Task: estimate the r²SCAN+rVV10 result for VRbOF₃ (space group P4mm).
Answer: ΔE_f -3.07 eV atom⁻¹

Q: What does HSE06 hybrid DFT give for Bi₂GdO₄Br (space group P4/mmm)?
A: The average volume per atom is 17.7 Å^3/atom.
As measured, it has a volume of 17.40 Å³/atom (diffraction).

Q: What does r²SCAN+rVV10 give for Ra3Ba5Pb4 (space group P-3m1)?
A: The ΔE_f is -0.66 eV atom⁻¹.

Task: estimate the r2SCAN meta-GGA result for FeTi2N3 (space group P-3m1).
Answer: ΔE_f -1.31 eV atom⁻¹

Task: estimate the G0W0@r²SCAN result for ScLu₂RbO₅ (space group R3m).
Answer: theoretical minimum direct gap minus fundamental gap from G0W0, excluding exciton binding 0.11 eV

Task: estimate the r2SCAN meta-GGA result for Sr2RuH4 (space group I4/mmm).
Answer: average volume per atom 15.0 Å^3/atom

Task: estimate the DFT (PBEsol) result for NiAs-type BiNi.
Answer: ΔE_f -0.05 eV atom⁻¹
As measured, it has a formation enthalpy of -7.8 kJ/mol.

Q: What does DFT (PBEsol) give for LuUCN (space group P4/mmm)?
A: The PBEsol E_g of the non-f bands at the Hubbard-I valence is 0.0 eV.

Task: estimate the r2SCAN meta-GGA result for NiCu₂O₃ (space group C2/c).
Answer: average volume per atom 9.6 Å^3/atom

Task: estimate the r2SCAN meta-GGA result for Lu₂Ca₂O₅ (space group Cmcm).
Answer: theoretical energy band gap 3.86 eV

Task: estimate the r²SCAN+rVV10 result for Ac₂Rb₂SeS₃ (space group R3m).
Answer: net magnetization 0.00 μ_B/atom

Q: What does r2SCAN meta-GGA give for LiNi3B2 (space group Imma)?
A: The net magnetization is 0.00 μ_B/atom.

Task: estimate the r²SCAN+rVV10 result for InNaI₄ (space group P2₁/c).
Answer: theoretical energy band gap 2.70 eV

Q: What does r²SCAN+rVV10 give for spinel ZnLi₂Cl₄?
A: The average volume per atom is 19.2 Å^3/atom.
Experimentally, ZnLi2Cl4 (Fd-3m) has a volume of 19.77 Å³/atom (diffraction).

Q: What does r2SCAN meta-GGA give for PbPd₂La₅ (space group I4/mcm)?
A: The average volume per atom is 30.3 Å^3/atom.

Task: estimate the r2SCAN meta-GGA result for zircon-type LuPO4 (space group I41/amd).
Answer: crystallographic density D_x 6.52 g/cm³, energy relative to competing phases -177 meV per atom and cohesive energy 6.44 eV atom⁻¹
Experimentally, it has a density of 6.5 g/cm³ (single crystal, Ce-activated).

Q: What does DFT (PBE) give for ScCo2Al (space group Fm-3m)?
A: The ΔE_f is -0.50 eV atom⁻¹.

Task: estimate the r2SCAN meta-GGA result for KPO₃ (space group Pnma).
Answer: net magnetization 0.00 μ_B/atom

Q: What does r²SCAN+rVV10 give for Tl₂Pt₃Na (space group P6₃/mmc)?
A: The net magnetization is 0.00 μ_B/atom.

Q: What does r2SCAN meta-GGA give for KAc(SO4)2 (space group P-42m)?
A: The net magnetization is 0.00 μ_B/atom.

Task: estimate the HSE06+D3 result for PbBeF4 (space group P21).
Answer: theoretical energy band gap 6.93 eV

Q: What does HSE06 hybrid DFT give for Y₅Na₂Rb₃O₁₀ (space group C2/m)?
A: The theoretical energy band gap is 5.23 eV.

Q: What does r2SCAN meta-GGA give for VTiS₂ (space group P6̄m2)?
A: The crystallographic density D_x is 4.59 g/cm³, the energy relative to competing phases is 160 meV per atom, the cohesive energy is 5.14 eV atom⁻¹ and the DOS(E_F) is 0.44 per eV per atom.

Task: estimate the r²SCAN+rVV10 result for Ca₃Na₂Sb₄ (space group P1̄).
Answer: ΔE_f -0.90 eV atom⁻¹